Computed values

IrRh2Pt12 [I4/m] was studied in vdW-DF3-opt2, where its volume equals 15 Å³ per atom.

Within HSE06, CsCdCl2Br [P4/mmm] is found to have a volume of 31 Å³ per atom.

SrLi4Ge3 [P4/mmm] was studied in PBEsol, where its volume equals 20 Å³ per atom.

Within r2SCAN+rVV10, Ti2BiAs [R-3m] is found to have a volume of 20 Å³ per atom.

Within HSE06+D3, C16H4Br4N4 [P-1] ((100)-plane biaxial strain: +1.2%) is found to have a volume of 14 Å³ per atom.

Within PBEsol, Ca3As2 [P63/mmc] is found to have a volume of 32 Å³ per atom.

Mn2B2Ga [Cmmm] was studied in PET-OMat-S (machine-learned potential), where its volume equals 9 Å³ per atom.

Ba2AgPd3Zn4 [C222] was studied in r2SCAN, where its volume equals 21 Å³ per atom.

Within LDA, ordered Si0.5Sn0.5 [P63/mmc] is found to have a volume of 22 Å³ per atom.

Within PET-OMat-S (machine-learned potential), hexagonal Gd2O3 [P-3m1] ((11-20)-plane biaxial strain: -1.6%) is found to have a volume of 14 Å³ per atom. In the lab, unstrained Gd2O3 (Ia-3) shows a volume of 15.80 Å³/atom (293 K, diffraction).

Within PET-OMat-S+D3(BJ) (machine-learned potential), AgSbS2 [Pnma] ((010)-plane biaxial strain: +0.5%) is found to have a volume of 23 Å³ per atom. Experimentally, unstrained AgSbS2 (C2/c) has a volume of 23.17 Å³/atom (diffraction).

Within PBEsol, Ta6VRu [I4/mmm] is found to have a volume of 16 Å³ per atom.

In3GaAl3N7 [R3m] was studied in PET-OMAD-S+D3(BJ) (machine-learned potential), where its volume equals 12 Å³ per atom.

Within r2SCAN, HfSb [Fm-3m] is found to have a volume of 24 Å³ per atom.

Within PBEsol, KBiZr2O6 [R3] is found to have a volume of 14 Å³ per atom.

ordered Cd0.75Hg0.25S [R3m] ((11-20)-plane biaxial strain: +1%) was studied in SevenNet-0 (machine-learned potential), where its volume equals 27 Å³ per atom.

TiNb2NiCu6 [P4mm] was studied in PBEsol, where its volume equals 13 Å³ per atom.

Ru2AgCu5 [P3m1] was studied in LDA, where its volume equals 12 Å³ per atom.

EuCuBi [P63/mmc] was studied in PBEsol, where its volume equals 25 Å³ per atom.

Within GFN1-xTB (tight binding), NbWSe5 [P21/m] ((100)-plane biaxial strain: +1.6%) is found to have a volume of 19 Å³ per atom.

C12H24N2Te2 [P-1] was studied in r2SCAN+D3(BJ), where its volume equals 10 Å³ per atom.

Co3Si [P63/mmc] (+1% uniaxial strain along [0001]) was studied in GFN1-xTB (tight binding), where its volume equals 11 Å³ per atom.

Within PBEsol, In2Ga3Al2P7 [R3m] is found to have a volume of 22 Å³ per atom.

ScNbCoSi2 [C2/m] was studied in N12, where its volume equals 15 Å³ per atom.

BaCaScTiO6 [F-43m] was studied in PBEsol+U, where its volume equals 13 Å³ per atom.

Within SevenNet-0 (machine-learned potential), Ag2FeCuP2O8 [P-4] (ε_[001] = +3%, uniaxial) (remark: doubtful: it relaxed to a cell whose proportions differ from the given one's by over 8%) is found to have a volume of 15 Å³ per atom.

Within MACE-MPA-0 (machine-learned potential), BaMgZn5P2 [P4/mmm] is found to have a volume of 19 Å³ per atom.

Within HSE12s, TaMo3Ni2Co2 [Fmm2] is found to have a volume of 13 Å³ per atom.

Within r2SCAN, PbMgS2 [P3m1] (under 4 GPa pressure) is found to have a volume of 26 Å³ per atom.

Within PBEsol, ordered Fe3Al0.75Ga0.25 [Imm2] (non-spin-polarized) is found to have a volume of 11 Å³ per atom.

Within r2SCAN, Ga5N3As2 [R3m] is found to have a volume of 16 Å³ per atom.

CsCoC4O4 [I-4] ((001)-plane biaxial strain: -0.5%) was studied in PET-OMat-S (machine-learned potential), where its volume equals 20 Å³ per atom.